crystal  space group  system  functional  remark  result  experiment
cubic AgTe3  #229  -  r²SCAN  -  net spin moment 0.00 μB/atom  -
trigonal In2Se3  #164  -  HSE06+D3  -  formation energy per atom -0.61 eV atom⁻¹  In2Se3 (SOL-A): formation enthalpy -78 kcal/mol, or -0.676 eV/atom (298 K)
K2ZnTiSe4  I-4  -  r2SCAN+rVV10  -  net spin moment 0.00 μB/atom  -
trigonal ZnP2S3  #143  -  r2SCAN+rVV10 with independent particles and HSE06's gap, at long wavelengths  -  IPA birefringence Δn(0) in the static limit 0.251; independent-particle refractive index in the long-wavelength limit 2.37  -
Pt4Al5Si3  P-43m  -  PBEsol  -  net spin moment 0.00 μB/atom  -
trigonal SrMgZn4P4  #164  -  r²SCAN  -  cell volume per atom 18.9 Å^3/atom  -
CuSe  P63mc  -  PBEsol  -  phonon-limited electrical resistivity at 300 K in the lowest-resistivity direction 23.61 μΩ·cm; ratio of the largest to the smallest principal resistivity 1.09; Ziman resistivity ρe-ph at T = 77 K 4.87 μΩ·cm; phonon-limited temperature coefficient of resistivity α (300 K) 0.35 % per K; electron mean free time in the Drude model at 300 K 7.9 fs; plasma frequency (PBEsol) 5.07 eV  -
CrSiP  C2/m  -  r²SCAN  -  net spin moment 0.00 μB/atom  -
orthorhombic TlF  #63  -  r2SCAN+rVV10  -  net spin moment 0.00 μB/atom  -
hexagonal Cd2Pt3O8  #186  temperature: 300  Boltzmann equation in PET-MAD, on a structure that the potential relaxed and DFT didn't  -  average phonon thermal conductivity at 300 K from Boltzmann transport with an ML potential 8.78 W/(m K); MLIP-BTE average κ_lat at 300 K with no isotope scattering 8.90 W/(m K); mode-averaged relative phonon linewidth ⟨Γ/ω⟩ (MLFF + BTE, 300 K) 1.1 %; four-phonon scattering fraction for heat-carrying phonons at 300 K (BTE, MLIP) 6 %; phonon mean-free-path at a normalised accumulated thermal conductivity of 0.5 at 300 K (Peierls–Boltzmann equation, ML interatomic potential) 73.0 nm  -
Zn3In2O6  R3m  -  evGW0  -  calculated bandgap energy 2.81 eV  Zn3In2O6 (lamellar, wurtzite-type ZnO slabs interspersed with InO3 lamella, R-3m): band gap 2.6 eV
orthorhombic KPtGe  #62  -  r²SCAN  -  formation energy per atom -0.31 eV atom⁻¹  -
monoclinic MgSc2S4  #10  -  r2SCAN+rVV10  -  cell volume per atom 20.0 Å^3/atom  MgSc2S4 (Fd-3m): volume 21.43 Å³/atom (diffraction)
orthorhombic LiMgIn  #51  -  PBEsol  -  cell volume per atom 20.5 Å^3/atom  -
orthorhombic CaAl2ThO6  #31  -  r²SCAN  -  bulk modulus K 195 GPa  -
orthorhombic Ba4Sb2O  #63  -  r²SCAN  -  net spin moment 0.00 μB/atom  -
LiTaOCl4  C2/m  -  HSE06  -  calculated bandgap energy 3.84 eV  -
rhombohedral Sr3Cu2S2F4  #166  -  r²SCAN  -  D_calc 4.63 g cm⁻³; formation energy with respect to competing phases 49 meV atom⁻¹; cohesive energy 4.83 eV atom⁻¹  -
rhombohedral KZn4Sb3O12  #146  -  r²SCAN  -  formation energy per atom -1.68 eV atom⁻¹  -
trigonal Cd2SeCl2  #164  -  r2SCAN+rVV10  -  CBM effective mass 0.35 m_0  -
orthorhombic SrPtSn  #62  -  r²SCAN  -  formation energy per atom -0.94 eV atom⁻¹  -
HgAu2I4  C222  -  r2SCAN+rVV10  -  net spin moment 0.00 μB/atom  -
trigonal Sc3SbO6  #147  -  r²SCAN  -  electronic contribution to the dielectric constant 4.16  -
monoclinic TlFeSe2  #12  -  r2SCAN+rVV10, averaged at 300 K  -  ⟨mh*⟩ 1.24 m_0  -
tetragonal ordered NaIn0.5Al0.5Te2  #121  -  r2SCAN+rVV10  -  D_calc 4.86 g cm⁻³; formation energy with respect to competing phases 2 meV atom⁻¹; cohesive energy 3.10 eV atom⁻¹  -
α-SnS  -  -  r²SCAN  -  maximum eigenvalue of the hole effective-mass tensor 1.19 m_0; hole DOS mass 0.61 m_0; splitting between the top two valence bands at the VBM 0.48 eV; minimum VB1–VB2 splitting over states near the VBM 0.00 eV  hole mass 0.95 m_e (orthorhombic, density-of-states)
tetradymite-type Bi2Te2Se  #166  -  r2SCAN+rVV10  -  static relative permittivity 60.5  -
tetragonal MnPt2Zn  #139  -  PBE  -  D_calc 14.46 g cm⁻³; formation energy with respect to competing phases 6 meV atom⁻¹; cohesive energy 4.53 eV atom⁻¹; DOS at EF 0.20 per eV per atom  -
tetragonal Cs2TeI4  #123  -  r2SCAN+rVV10  without LO-TO splitting  highest phonon wavenumber at q = 0 (without LO–TO splitting) 133 cm^-1  -
tetragonal CdPdF4  #140  temperature: 300  Boltzmann equation in PET-MAD, on a structure that the potential relaxed and DFT didn't  -  wave-like tunneling fraction of κL at 300 K from the Boltzmann transport equation with a machine learning potential 10 %; four-phonon scattering fraction for heat-carrying phonons at 300 K (BTE, MLIP) 8 %; phonon mean-free-path at a normalised accumulated thermal conductivity of 0.5 at 300 K (Peierls–Boltzmann equation, ML interatomic potential) 16.8 nm  -
orthorhombic RbCl5  #42  -  G0W0 with spin-orbit coupling  -  calculated bandgap energy 3.66 eV  -
tetragonal Rb3ZrF7  #127  -  r²SCAN  -  D_calc 3.84 g cm⁻³; formation energy with respect to competing phases 32 meV atom⁻¹; cohesive energy 4.79 eV atom⁻¹  -